DFT results

formula; space group; system; theory; remark; result; experimental value
scheelite-type VYO₄; -; -; B3LYP; -; "calculated width of the largest electronic gap close to EF 4.852 eV; calculated electronic gap between occupied and empty levels 4.852 eV"; VYO4 (zircon, I41/amd): band gap 3.8 eV (single crystal, optical absorption and reflectance)
Ni₃CaO₄; Pm-3n, cubic; neutral Ni vacancy, pure-element reservoirs, 32-atom supercell; r²SCAN; -; ΔEf 1.58 eV; -
Zr₄AsN₃; Pm-3m, cubic; -; r²SCAN; -; volume 14.3 Å³ per atom; -
AlCu₂Hf; P6₃/mmc, hexagonal; (10-10) slab, 10.8 Å slab; HSE06; -; electronic density of states near the Fermi level (within about 0.2 eV) 0.361 states/eV per atom; -
HgZn7S4Te4; P3m1; neutral Zn vacancy (site 4 of 7), 48-atom cell; r2SCAN+D3(BJ)-ATM; doubtful; "total spin moment ms of the cell 0.342 Bohr magnetons; max. atomic spin moment ms 0.034 Bohr magnetons"; -
UNCl; P4/nmm; -; optPBE-vdW; doubtful; "electronic density of states near the Fermi level (within about 0.4 eV) 1.442 states/eV per atom; spin polarization near the Fermi level 95.62 %"; -
MoPd8; I4/mmm; -; PET-OMAD-S (machine-learned potential); -; bulk modulus B0 207 GPa; -
CuTiHf; P4/nmm, tetragonal; (001) slab, 10.6 Å slab; PBEsol; -; surface energy per unit area 2.61 J/m^2; -
In5Ga3Te4Se4; Cm; sheet, 2 layers; r2SCAN+D3(BJ)-ATM; -; energy of cleavage 0.28 J/m^2; -
CdMgTe₂; R3m, rhombohedral; (11-20) slab, 11.4 Å slab; HSE06; -; E_vac − E_CBM 3.41 eV; -
NbWTe4; P-3m1; Bi substituting for W, 1 in 6; rVV10; -; electronic density of states near the Fermi level (within about 0.4 eV) 0.627 states/eV per atom; -
NaKPH; P3m1, trigonal; (11-20) slab, 14.9 Å slab; r²SCAN; -; ionization potential 2.86 eV; -
Sn₂NiPd₉; P4/mmm, tetragonal; -; PET-OMat-S (machine-learned potential); not the ground state; "elastic tensor component C44 66.81 GPa; νH 0.362"; -
BiAu₄Pd₄; I4/mmm, tetragonal; (100) slab, 8.7 Å slab; HSE06; -; WF 4.54 eV; -
Ga₃NiPt₄Y₂; C222, orthorhombic; Al-on-Pt substitution (site 2 of 3), 1 of 12 replaced; r2SCAN+SOC; -; electronic density of states near the Fermi level (within about 0.4 eV) 0.543 states/eV per atom; -
Mn4Co3Ni; I4/mmm; (100) surface, 10.0 Å film; HSE12; doubtful: it includes the strain energy of another functional's geometry; surface energy per unit area 0.96 J/m^2; -
Cd₂STe; P3m1, trigonal; -; WC; -; calculated electronic gap between occupied and empty levels 0.000 eV; -
GaRuMg; -; thin (100)-oriented layer, ~10 Å thick, indexed on the ordered crystal's axes; PBEsol; -; WF 4.26 eV; -
ScNi2Si; P63/mmc; neutral Sc vacancy, 32-atom cell; r²SCAN; -; "mean radial shift ⟨Δr⟩ of the defect's first neighbours (negative if inward) -0.085 Å; largest displacement of a host atom 0.426 Å"; -
TaCuO₃; C2/m, monoclinic; S-on-O substitution (next to 1 Cu and 2 Ta), 8.33% S-doped; LDA; -; "calculated width of the largest electronic gap close to EF 1.425 eV; calculated electronic gap between occupied and empty levels 1.425 eV"; undoped TaCuO3 (R-3c): band gap 2.23 eV (powder, diffuse reflectance)
HfNbSn2S8; -; sheet; r2SCAN+D3(BJ)-ATM; -; electronic density of states near the Fermi level (within about 0.4 eV) 0.264 states/eV per atom; -
CaF₂; Fm-3m, cubic; -; r²SCAN; -; volume 13.4 Å³ per atom; volume 13.59 Å³/atom (diffraction)
CaCsSbBr₆; P312, trigonal; (11-20) slab, 7.3 Å slab; HISS; -; calculated Eg^dir 4.196 eV; -
SnInTi₄C₂; P-6m2, hexagonal; neutral Ti vacancy (site 1 of 2), pure-element reservoirs, 32-atom supercell; PBEsol; -; ΔEf 4.44 eV; -
Ga₂AuTi; P4/mmm, tetragonal; -; MS0; -; calculated band gap Eg 0.00 eV; -
Pt₄HfSe₁₀; P-3m1, trigonal; neutral Se vacancy (site 2 of 5), pure-element reservoirs, 45-atom supercell; r2SCAN+D3(BJ); -; ΔEf 2.05 eV; -
PtCa₂Ge₂; C2/m, monoclinic; neutral antisite Ge on the Pt sublattice, periodic cell with 30 atoms; HISS; -; electronic density of states near the Fermi level (within about 0.4 eV) 0.266 states/eV per atom; -
BeMgSe₂; I-42d, tetragonal; (110) slab, 4.0 Å slab; LDA; -; ionization potential 6.47 eV; -
NiRhMg₄; P4/mmm, tetragonal; neutral Ni vacancy, periodic cell with 24 atoms; HSE06; -; electronic density of states near the Fermi level (within about 0.4 eV) 0.338 states/eV per atom; -
MgSiPAs; -; thin (010)-oriented layer, film thickness ca. 8 Å, Miller indices {110} referred to the underlying tetragonal lattice; HSE12; -; calculated Eg^dir 1.827 eV; -
MoV₃; Cmcm, orthorhombic; (010) slab, 4.2 Å slab; HSE06; -; electronic density of states near the Fermi level (within about 0.2 eV) 1.102 states/eV per atom; -
L12 Rh₃Ti; -; Sc-on-Ti substitution, 1 of 8 replaced; HSE06; -; ΔE_sub 0.24 eV; -